Computed values

## chalcopyrite copper aluminium disulphide (I-42d, tetragonal), +2% biaxial strain in the (110) plane, other dimensions held
DFT (r2SCAN) results
50th-percentile optical transition energy: 6.721 eV
strain energy: 8.706 meV atom⁻¹
mean biaxial stress (tension positive): 3.821 GPa

## YZnPb (P63/mmc)
DFT-PBEsol results
density of states N(E) averaged over approximately EF ± 0.4 eV: 0.203 states/eV per atom
arithmetic mean of the Voigt and Reuss shear moduli: 42.75 GPa
Hill Young's modulus EH: 105.4 GPa
elastic tensor component C11: 130.8 GPa
elastic tensor component C12: 47.03 GPa
elastic tensor component C13: 43.62 GPa

## SnFe3 (P6_3/mmc, hexagonal)
PET-OMat-S (machine-learned potential) results
V/N: 14 A^3/atom
measured: volume 13.98 Å³/atom (diffraction)

## PdTiSc2 (P4/mmm, tetragonal)
MS0 results
formation enthalpy: -0.4 eV per atom